First-principles data

formula & space group & case & method & remark & result & observed \\
\hline
Ge2Si7C & R3m & - & DFT-r2SCAN & - & formation energy 0.21 eV per atom & - \\
YOs₂GeAs & I4mm, tetragonal & - & HSE03 & - & bulk modulus 172 GPa & - \\
In4BP5 & R3m & - & DFT-PBEsol & - & elastic constant C33 159.3 GPa; elastic constant C44 30.22 GPa; Poisson's ratio (Hill average) 0.345; Vickers hardness (empirical estimate) 3.803 GPa; longitudinal speed of sound in a polycrystal 4.815 km/s; transverse speed of sound in a polycrystal 2.344 km/s & - \\
CdHg3ZnTe5 & Imm2 & at 2 GPa & r2SCAN0 & - & calculated smallest direct gap 1.458 eV & - \\
B₃N₂P & P3m1, trigonal & - & GFN1-xTB (tight binding) & - & volume 7.8 Å³ per atom & - \\
Pt₈NiPd & P4/m, tetragonal & under biaxial strain of -0.8% in the (001) plane & DFT-r2SCAN & doubtful: the run may have ended in a false, metastable or unconverged electronic or spin state & lowest optical phonon at the zone centre (negative if imaginary) -204.3 cm⁻¹ & - \\
magnesium dioxide & Cmcm, orthorhombic & - & MVS & - & calculated smallest direct gap 3.108 eV & MgO2 (Pa-3): optical gap 4.41 eV (nanostructure, UV-Vis absorption) \\
LaNiO₄ & P1̄, triclinic & - & HISS & - & magnetic moment 0.17 μB per atom & - \\
ordered BeCd₀.₅Hg₀.₅Se₂ & I4̄, tetragonal & - & DFT-r2SCAN & without LO-TO splitting & highest zone-center phonon 487 cm⁻¹ & - \\
VMnGa & I4mm, tetragonal & +0.75% strain applied along the [001] axis & LAK & - & volume 13.1 Å³ per atom & - \\
half-Heusler ErPtBi & - & under biaxial strain of -1% in the (001) plane & DFT-PBEsol & - & density 13.02 g/cm³; mean distance to the nearest neighbour 2.871 Å; shortest distance from Er to its first shell of neighbours 2.871 Å; longest distance from Er to its first shell of neighbours 2.871 Å; strain normal to the (001) plane 0.908 % & - \\
InAt₃ & C2/m, monoclinic & - & r2SCAN+D4 & doubtful: it includes the strain energy of another functional's geometry & formation energy -0.74 eV per atom & - \\
Ti₆PdIn & Pm3̄, cubic & - & DFT-PBEsol & - & formation energy -0.26 eV per atom & - \\
Li₂SiSe₃ & Cc, monoclinic & - & AM05 & - & formation energy -0.88 eV per atom & - \\
L12 CrNi₃ & - & -1% strain applied along the [001] axis & SevenNet-l3i5 (machine-learned potential) & - & energy relative to the unstrained cell 0.530 meV/atom; uniaxial stress, positive in tension -1.522 GPa & - \\
BaPb₃S₄ & Cmmm, orthorhombic & -0.8% strain applied along the [010] axis & DFT-r2SCAN & doubtful & mean electronic relative permittivity 9.914; long-wavelength refractive index (mean over directions) 3.149 & - \\
CoGaSn & F-43m & - & DFT-PBEsol & - & bulk modulus 121 GPa & - \\
PdInSn & F4̄3m, cubic & - & PET-OMAD-S (machine-learned potential) & - & bulk modulus 84 GPa & - \\
V₃Re & Cmmm, orthorhombic & - & DFT-PBEsol & - & lattice constant a 4.205 Å; lattice constant b 4.211 Å; lattice constant c 5.967 Å; density 10.66 g/cm³; mean distance to the nearest neighbour 2.574 Å; mean distance from Re to its 8 nearest neighbours 2.587 Å & - \\
K3AuI2 & I4/mmm & - & DFT-HSE06 & - & bulk modulus 11 GPa & - \\
BaTaNbO₆ & Cm, monoclinic & - & DFT-PBEsol & without LO-TO splitting & highest zone-center phonon 835 cm⁻¹ & - \\
Li₂LaScTe₄ & P2/m, monoclinic & - & r2SCAN+rVV10 & doubtful: it includes the strain energy of another functional's geometry & formation energy -1.47 eV per atom & - \\
Au₂HgGeTe₄ & I4̄2m, tetragonal & - & DFT-r2SCAN & without LO-TO splitting & highest zone-center phonon 206 cm⁻¹ & - \\
ordered Zr₀.₇₅Ti₀.₂₅S₂ & R3̄m, rhombohedral & - & SevenNet-0 (machine-learned potential) & doubtful: the cell and its end members may not have kept one structure & energy of mixing from TiS2 and ZrS2 in the Fd-3m structure 11.22 meV/atom & - \\